Calculated properties

DFT-PBEsol gives L12 Pd3Ti (-1.6% axial strain in the [001] direction) a Fermi velocity averaged over the Fermi surface of 2.567 10⁵ m/s, an unscreened plasma energy averaged over polarisation directions of 2.635 eV, a ħω_p,ab of 2.671 eV, a c-axis Drude plasma frequency of 2.560 eV, an orientation-averaged ρλ product of 32.04 10⁻¹⁶ Ω m² and an in-plane ρλ product of 32.04 10⁻¹⁶ Ω m².
DFT-r2SCAN predicts that CHfZr2 (P6_3/mmc) has a bulk modulus K of 128 GPa.
AM05 gives B3N2Sb (I-4m2) a theoretical bandgap energy of 0.0 eV.
PET-MAD-S 1.6 (machine-learned potential) predicts that rock-salt MgSe (Fm-3m) has a mean atomic volume of 21 Å³/atom.
DFT-r2SCAN gives fcc gold (at a pressure of 6 GPa) a theoretical bandgap energy of 0.0 eV. In the lab, Au (Fm-3m) at ambient pressure shows a band gap of 0 eV (a metal, no gap).
PET-OMAD-S+D3(BJ) (machine-learned potential) gives 6H-silicon carbide (under biaxial strain of +1.6% in the (11-20) plane) an average lattice thermal conductivity at 300 K of 358.0 W m⁻¹ K⁻¹, a κL (⊥ c, 300 K) of 405.5 W m⁻¹ K⁻¹, a c-axis κ_lat at 300 K of 263.0 W m⁻¹ K⁻¹ and a lattice thermal conductivity (κxx + κyy + κzz)/3 at 300 K with one isotope per element of 401.3 W m⁻¹ K⁻¹. Experiment gives unstrained SiC (6H, P63mc) a thermal conductivity of 4.9 W/(cm K) (298 K), a thermal conductivity of 4.9 W/(cm K), or 490 W/(m K) (in the basal plane, 298 K) and a thermal conductivity of 273 W/(m K) (single crystal, along c, 300 K, semi-insulating).
AM05 gives half-Heusler NiSbSc ((111) plane strained biaxially by +1%, remaining dimensions unchanged) (remark: doubtful: the gap is so narrow that the bands may be inverted) an electron band mass of 0.86 mₑ.
PET-OMAD-S (machine-learned potential) gives Al5TaTi2 (P4/mmm) a softest optical mode frequency at q = 0 (negative if unstable) of 134.1 1/cm.
MACE-MPA-0 (machine-learned potential) predicts that rock-salt lithium iodide (-1% axial strain in the [001] direction) has a softest optical mode frequency at q = 0 (negative if unstable) of 75.93 1/cm.
DFT-PBE predicts that beryllium chloride (P3_121) (remark: doubtful) has a direction-averaged hole mass mh (harmonic mean) of 4.243 mₑ.
DFT-PBEsol gives ordered Al0.25In0.75N (P-43m) a ρ of 6.298 g/cc, a ⟨dNN⟩ of 2.008 angstrom, an a of 4.831 angstrom and a mean distance between the indium site and the 4 closest atoms of 2.155 angstrom.
DFT (LDA) gives CaF2-type platinum dialuminide (at a pressure of 4.5 GPa) (remark: without LO-TO splitting) an ω_max(Γ) of 319 1/cm.
revPBE predicts that α-magnesium antimonide (at a pressure of 3 GPa) (remark: doubtful: the gap is so narrow that the bands may be crossed or inverted) has a theoretical bandgap energy of 0.1 eV. In experiments on Mg3Sb2 (α, P-3m1) at ambient pressure, the band gap is 0.82 eV (298 K).
DFT-r2SCAN predicts that Al2RhTa (P4/mmm) has a C13 of 140.4 GPa, a C33 of 240.8 GPa, a C44 of 118.7 GPa, a Poisson's ratio (Hill) of 0.311, a longitudinal sound speed in the polycrystalline material of 5.587 km/s and a transverse acoustic velocity vT in polycrystalline form of 2.927 km/s.
DFT-PBEsol gives B2 ScZn (Pm-3m) a mean atomic volume of 18 Å³/atom. Experiment gives it a volume of 18.80 Å³/atom (diffraction).
DFT-PBEsol predicts that Al4Ba (I4/mmm) has a density of states within about 0.2 eV of the Fermi energy of 0.268 states/eV per atom, an unscreened plasma energy averaged over polarisation directions of 3.866 eV, a ħω_p,ab of 4.399 eV, an orientation-averaged ρλ product of 24.54 10⁻¹⁶ Ω m² and an in-plane ρλ product of 19.45 10⁻¹⁶ Ω m².